Crystal  Symmetry  System  Method  Remark  Result  expt.
ZrTaMo2Ge2  P4mm  -  r2SCAN-L  -  calculated Eg 0.00 eV  -
intermetallic Ta4W3  I4/mmm  -  r²SCAN  -  frequency of the lowest Γ-point optical mode (negative values denote imaginary frequencies) 50.23 cm-1  -
CdSnF6  Fm-3m  -  LDA  -  calculated min. direct gap 3.542 eV  -
PbNb2O6  C2/m  -  HSE06  -  shortest Pb nearest-neighbour distance 2.539 Å; d_max from Pb to its first coordination shell 2.549 Å  -
chalcopyrite CuSe2Tl  -  -  PET-OMAD-S (machine-learned potential)  -  incompressibility 55 GPa  -
MoSSe  Cm  +1.5% (100) biaxial strain  HSE06+D3(BJ)  -  frequency of the lowest Γ-point optical mode (negative values denote imaginary frequencies) 125.5 cm-1  -
As2O3Zr3  Cmcm  -  HSE06  -  calculated min. direct gap 0.870 eV; hole effective mass (harmonic mean over directions) 0.799 m0  -
Pb3MoO6 (lead molybdenum oxide)  R-3  -  PET-OMat-S (machine-learned potential)  without LO-TO splitting  highest-frequency Γ mode without LO–TO splitting 678 cm-1  -
Ti6InBi  P-6m2  -  LDA  -  D(E) averaged from about 0.4 eV below to about 0.4 eV above EF 1.357 states/eV per atom  -
BaAg2P4 (barium silver phosphide)  Fddd  -  r²SCAN  -  ΔEf -0.37 eV atom⁻¹  -
NaGaSe2 (sodium gallium selenide)  P-3m1  -  DSH  -  calculated min. direct gap 2.435 eV  -
AlGa2InSe3Te  Cm  -0.8% (100) biaxial strain  HSE06+D3(BJ)  -  volume per atom 25.9 Å3/atom  -
rhombohedral Bi2Te3  R-3m  -  GFN1-xTB (tight binding)  without LO-TO splitting  highest-frequency Γ mode without LO–TO splitting 176 cm-1  highest zone-centre phonon = 133 cm⁻¹ (rhombohedral, 300 K, Raman)
O4SiZr  P63mc  -  PBEsol+U  -  volume per atom 23.4 Å3/atom  O4SiZr (I41/amd): volume = 10.91 Å³/atom (diffraction)
LiSr2CuSb2 (lithium strontium copper antimonide)  P-6m2  -  PET-MAD-S 1.6 (machine-learned potential)  -  incompressibility 41 GPa  -
α-SSn  Pnma  at 4.5 GPa  PBEsol  -  volume per atom 21.4 Å3/atom  SSn (Pnma) at ambient pressure: volume = 24.54 Å³/atom (diffraction)
NbAuAl2  P4/mmm  -1% biaxial strain in the (100) plane  rMS-RPBEl  -  D(E) averaged from about 0.2 eV below to about 0.2 eV above EF 0.344 states/eV per atom; average Fermi velocity 4.944 10⁵ m/s; E_strained − E_unstrained 2.595 meV per atom; mean in-plane normal stress in the tension-positive convention -2.449 GPa  -
K2GaH5 (potassium gallium hydride)  P4/mmm  -  SevenNet-0 (machine-learned potential)  -  Voigt–Reuss–Hill shear modulus 12.57 GPa; Young's modulus (Voigt–Reuss–Hill average) 30.93 GPa; elastic stiffness c11 31.44 GPa; elastic stiffness c12 7.16 GPa; elastic stiffness c13 11.28 GPa; elastic stiffness c33 58.93 GPa  -
SrGe2  I41/amd  -  PBEsol  -  D(E) averaged from about 0.2 eV below to about 0.2 eV above EF 0.362 states/eV per atom; Drude ħω_p (rms average over x, y and z) 3.553 eV; ωp (basal plane) 3.861 eV; bare c-axis plasma frequency ωp,c 2.839 eV; orientation-averaged ρλ product 23.13 10⁻¹⁶ Ω m²; ρλ perpendicular to the c-axis 20.30 10⁻¹⁶ Ω m²  -
LaPdPb2Si (lanthanum palladium lead silicide)  I4mm  -  rev-vdW-DF2  -  D(E) averaged from about 0.2 eV below to about 0.2 eV above EF 0.341 states/eV per atom  -
Ge6SiSn  R3m  -  GAM  -  volume per atom 25.9 Å3/atom  -
CsKS (cesium potassium sulfide)  P4/nmm  -  PET-OMAD-S+D3(BJ) (machine-learned potential)  -  incompressibility 21 GPa  -
intermetallic Ni2AgAl3  P4/mmm  -  r2SCAN+rVV10  -  ΔEf -0.46 eV atom⁻¹  -
CsAuO2  C2/m  -  r²SCAN  doubtful: two programs disagree under PBEsol  conduction-band effective mass 1.54 m0  -
intermetallic W3Mo5  P-4m2  in the unit cell of Ta3Mo5  r²SCAN  -  mean nearest-neighbour distance 2.770 Å; average distance from the W site to its 8 nearest neighbors 2.772 Å  -
GePb2Si7  R3m  -  r²SCAN  -  D(E) averaged from about 0.2 eV below to about 0.2 eV above EF 0.088 states/eV per atom  -
intermetallic SrRhGa  P4/nmm  -  PBEsol  doubtful  ρab (phonon-limited, 300 K) 53.88 micro-ohm cm; phonon contribution to the c-axis resistivity at 300 K 39.12 micro-ohm cm; electron-phonon coupling parameter 0.140; electronic mean free path at T = 300 K 11.92 nm  -
Al2SSe2  I41md  -  PBEsol  -  incompressibility 28 GPa  -
AgIr2CuAl4  P4mm  -  HISS  -  calculated Eg 0.00 eV  -
intermetallic SrAgBi  I41md  -  PET-OMat-S (machine-learned potential)  -  ΔEf -0.52 eV atom⁻¹  -
Ca4SeTe3  Cmmm  -  DD-PBE0  -  calculated Eg 2.54 eV  -
HfAuGa  F-43m  -  PET-OMat-S (machine-learned potential)  -  volume per atom 20.5 Å3/atom  -